First-principles data

hybrid DFT (HSE06) gives IrSb2 (001) in P2_1/c (6.1 Å film) a calculated band-gap energy of 0.00 eV. Experiment gives bulk IrSb2 (P21/c) a band gap of 0.98 eV (polycrystal, from high-temperature transport measurements).

AM05 predicts that neutral antisite lead on the selenium sublattice (PbSe) (site 2 of 2) in Pb4Se3Te in I4/mmm (40-atom cell) has a calculated gap between the highest occupied and lowest unoccupied levels of 0.000 eV.

HISS+SOC gives a nanosheet of SnPtS3Se in Cm (1 layer) a calculated minimum direct band gap of 2.751 eV.

BEEF-vdW predicts that carbon on the oxygen site (CO) (site 2 of 3) in thortveitite-type In2Ge2O7 (7.14% C) has a M_tot per cell of 2 Bohr magnetons and a largest local magnetic moment (spin contribution) of 0.790 Bohr magnetons.

PET-OMat-S (machine-learned potential) predicts that the (100) surface of SrAu2Zn2 in P4/nmm (4.5 Å film) has a surface energy σ of 0.61 J m⁻².

LAK gives Sn substituting for Al in CdAlAsSe in R3m (1 in 7) (remark: doubtful: it includes the strain energy of another functional's geometry) an energy of substitution of 1.88 eV.

HSE12s gives bismuth on the silicon site (BiSi) (site 7 of 7) in Sn8Si7C in P1 (1 in 14) a density of states within about 0.4 eV of the Fermi energy of 0.126 states/eV per atom.

SG4 gives Cs2CuBrCl6 (100) in I4/mmm (15.0 Å film) a VBM depth below vacuum of 6.49 eV.

vdW-DF-cx gives ZrTi3Nb3 in P2_1/m (remark: doubtful: it includes the strain energy of another functional's geometry) a ΔH_f of 0.07 eV atom⁻¹.

PBEsol+DMFT predicts that La2Ni3MnSi4 in P-4m2 has a maximum long-time d-shell magnetic moment in the paramagnetic phase of 2.685 Bohr magnetons and an instantaneous d-shell moment (maximum over sites) of 3.090 Bohr magnetons.

DFT-PBEsol gives RbAlSe2 in C2/c an electron effective mass m* of 0.25 m_e.

DFT (r2SCAN) gives WMnNi2 in I4/mmm (remark: doubtful: it includes the strain energy of another functional's geometry) a ΔH_f of 0.02 eV atom⁻¹.

r²SCAN+rVV10 predicts that iron on the silver site (FeAg) in B11 TiAg in P4/nmm (1 in 16) (remark: doubtful: it includes the strain energy of another functional's geometry) has an energy of substitution of 0.95 eV.

M05-2X gives As substituting for O in Rb3WO3F3 in R3 (1 in 9) a calculated gap between the highest occupied and lowest unoccupied levels of 3.889 eV, a M_tot per cell of 1 Bohr magnetons and a largest local magnetic moment (spin contribution) of 0.420 Bohr magnetons.

DFT-PBEsol predicts that InAl2 in P-3m1 has a density of states within about 0.2 eV of the Fermi energy of 0.425 states/eV per atom and a mean magnitude of the group velocity on the Fermi surface of 13.04 10⁵ m/s.

LDA+U predicts that phosphorus on the selenium site (PSe) in NpOSe in P4/nmm (1 in 8) has a M_tot per cell of 25.75 Bohr magnetons and a largest local magnetic moment (spin contribution) of 3.011 Bohr magnetons.

hybrid DFT (HSE06) predicts that NaCuZrTe3 (100) in Pnma (7.4 Å film) has an E_vac − E_CBM of 3.38 eV.

hybrid DFT (HSE06) predicts that CdSbSe2I (110) in C2/m (7.9 Å film) has a mean NN distance of 2.640 Å, an extent of the slab's atomic coordinates along the surface normal of 7.736 Å and a shortest nearest-neighbor distance of 2.578 Å.

DFT (r2SCAN) predicts that manganese on the lithium site (MnLi) (site 2 of 2) in Cs2Li3GaO4 in Ibam (1 in 12) (remark: doubtful: the moment doesn't fit the electron count, so bands are partly filled on this k-mesh) has a M_tot per cell of 4.111 Bohr magnetons and a largest local magnetic moment (spin contribution) of 3.744 Bohr magnetons.

DFT (r2SCAN) predicts that hafnium on the calcium site (HfCa) in CaIn3 in P6_3/mmc (1 in 6) has a density of states within about 0.4 eV of the Fermi energy of 0.446 states/eV per atom.

hybrid DFT (HSE06) predicts that kesterite-type Cu2ZnSnSe4 has a calculated gap between the highest occupied and lowest unoccupied levels of 0.824 eV.

r²SCAN+SOC predicts that In substituting for Hg (site 1 of 2) in Hg2Zn4S5Se in P3m1 (1 in 6) (remark: doubtful: it includes the strain energy of another functional's geometry) has an energy of substitution of -0.09 eV.

N12 gives NiAuSn3 (100) in P2_1/c (13.1 Å film) a workfunction of 4.08 eV.

hybrid DFT (HSE06) gives Sc2Te in I4/mmm a volume of 22.5 A^3/atom.